Calculated properties

HSE06 gives Sr3B2S6 (C2/c) a calculated band-gap energy of 3.30 eV.

r²SCAN gives Th3Si4 (Immm) a calculated band-gap energy of 0.00 eV.

HSE06 gives NdCI (C2/m) (remark: 4f levels left out) a calculated band-gap energy of 0.00 eV.

HSE06 gives calcium cyanate (R3c) a calculated band-gap energy of 5.23 eV.

r²SCAN gives Al3Nb12Ti (Pmmm) a calculated band-gap energy of 0.00 eV.

HSE06 gives Cs2Te5 (Cmcm) a calculated band-gap energy of 0.91 eV.

HSE06 predicts that half-Heusler BiCoZr has a calculated band-gap energy of 1.33 eV.

HSE06 predicts that MnC4N4H20Te2 (C2/c) has a calculated band-gap energy of 2.32 eV.

HSE06 predicts that potassium hexafluorogallate (Fm-3m) has a calculated band-gap energy of 8.30 eV.

HSE06 predicts that CaNaP (F-43m) has a calculated band-gap energy of 2.58 eV.

r²SCAN predicts that FeCo (R-3m) has a calculated band-gap energy of 0.00 eV. As measured, FeCo (phase not stated) has a band gap of 0 eV (metallic, no gap).

HSE06 gives Cu3AgSe3 (R-3) a calculated band-gap energy of 0.00 eV.

HSE06 predicts that Sc2La2RaO7 (P42/mnm) has a calculated band-gap energy of 5.21 eV.

G0W0 with spin-orbit coupling gives Cd2Ge2As3P (C2) a calculated band-gap energy of 0.64 eV.

r²SCAN gives V3Sc2O8 (C2/m) a calculated band-gap energy of 0.64 eV.

HSE06 predicts that rubidium hexabromotellurate (I4/m) has a calculated band-gap energy of 2.68 eV. Experimentally, Rb2TeBr6 (Fm-3m) has a band gap of 2.19 eV (experimental optical value tabulated in a review).

HSE06 predicts that Magnéli phase V5O9 (P-1) has a calculated band-gap energy of 0.84 eV. Experimentally, V5O9 (P-1) has a band gap of 0.2 eV.

GW (G₀W₀@HSE06) gives monoclinic Ga2S3 (Cc) a calculated band-gap energy of 3.60 eV. In the lab, it shows a band gap of 3.2 eV.

HSE06 predicts that PbCaBa (Pnma) has a calculated band-gap energy of 0.60 eV.

PBE0 predicts that Ca5B3O9Br (C2221) has a calculated band-gap energy of 6.58 eV.

HSE06 predicts that InS (Pnnm) has a calculated band-gap energy of 2.20 eV. Experimentally, it has a band gap of 1.9 eV (orthorhombic).

GW (G₀W₀@r2SCAN) predicts that cubic potassium aluminate has a calculated band-gap energy of 6.06 eV.

HSE06 gives cubic perovskite cesium tin trichloride a calculated band-gap energy of 1.14 eV. Experimentally, it has a band gap of 2.83 eV (cubic perovskite, powder, 300 K, UV-visible diffuse reflectance).

r2SCANh predicts that CaSbO2I (P21/m) has a calculated band-gap energy of 3.59 eV.